DFT results

We ran HSE06 hybrid DFT on Sr₂NI (R-3m, No. 166) and found that its atomic volume is 26.9 Å³/atom. Experiment gives it a volume of 26.83 Å³/atom (diffraction).
When CrRuAs (P-62m) is calculated with r2SCAN meta-GGA, the atomic volume is 14.7 Å³/atom.
We ran r2SCAN+U+rVV10 on Cr₂XeF₁₀ (P-1, No. 2) and found that its atomic volume is 14.5 Å³/atom.
When TaVRe (I4mm) is calculated with r2SCAN meta-GGA, the atomic volume is 15.2 Å³/atom.
We ran DFT (PBE) on CsLuMgTe₃ (Cmcm, No. 63) and found that its atomic volume is 38.2 Å³/atom.
We ran HSE06 hybrid DFT on LiLa3SiS7 (P63) and found that its atomic volume is 22.3 Å³/atom.
When FeNbI₆ (C2, No. 5) is calculated with r2SCAN+U, the atomic volume is 34.6 Å³/atom.
We ran r2SCAN+rVV10 on guyanaite (CrO(OH)) (Pmn2₁, No. 31) and found that its atomic volume is 7.7 Å³/atom. In the lab, CrO(OH) (Pmn21) shows a volume of 7.82 Å³/atom (diffraction).
We ran r2SCAN+rVV10 on PtIBr (P-1, No. 2) and found that its atomic volume is 28.9 Å³/atom.
We ran r2SCAN+D4 on CdTiI₆ (R3, No. 146) and found that its atomic volume is 38.0 Å³/atom.
We ran r2SCAN meta-GGA on B2 LiMg (Pm-3m, No. 221) and found that its atomic volume is 20.2 Å³/atom.
We ran r2SCAN meta-GGA on CePt2Sn2 (P21/m) and found that its atomic volume is 22.5 Å³/atom. Experimentally, CePt2Sn2 (P4/nmm) has a volume of 21.79 Å³/atom (diffraction).
We ran r2SCAN meta-GGA on Li₂Lu₄O₇ (C2/c, No. 15) and found that its atomic volume is 12.6 Å³/atom.
When Sm(OH)F₂·H₂O (Cm, No. 8) is calculated with vdW-DF-cx, the atomic volume is 10.8 Å³/atom.
When CoZr₄S₈ (Pm, No. 6) is calculated with r2SCAN meta-GGA, the atomic volume is 21.3 Å³/atom.
We ran r2SCAN meta-GGA on ZrGa2 (Fd-3m) and found that its atomic volume is 17.0 Å³/atom. Measurements on ZrGa2 (Cmmm) find a volume of 17.69 Å³/atom (diffraction).
We ran HSEsol on cubic CsPbCl₃ (Pm-3m, No. 221) and found that its atomic volume is 35.6 Å³/atom. In the lab, it shows a volume of 35.22 Å³/atom (diffraction).
When K₂CaPdF₆ (R-3, No. 148) is calculated with r2SCAN meta-GGA, the atomic volume is 16.0 Å³/atom.
When Na₂BeO₂ (Ibam, No. 72) is calculated with DFT (PBE), the atomic volume is 10.6 Å³/atom. In experiments on Na2BeO2 (P21), the volume is 11.89 Å³/atom (diffraction).
When NaCuTe (I4mm, No. 107) is calculated with r2SCAN+rVV10, the atomic volume is 22.1 Å³/atom. When NaCuTe (P4/nmm) is measured, the volume is 22.73 Å³/atom (diffraction).
When K₆MgSi₈ (Pa-3, No. 205) is calculated with r2SCAN meta-GGA, the atomic volume is 33.8 Å³/atom.
We ran r2SCAN+rVV10 on Cs₂TlFeF₆ (Fm-3m, No. 225) and found that its atomic volume is 19.1 Å³/atom.
When Na₂LaBiS₄ (C2, No. 5) is calculated with HSE06+D3, the atomic volume is 23.3 Å³/atom.
We ran r2SCAN+rVV10 on Cd(OH)Cl (P6₃mc, No. 186) and found that its atomic volume is 14.7 Å³/atom. In the lab, it shows a volume of 14.87 Å³/atom (diffraction).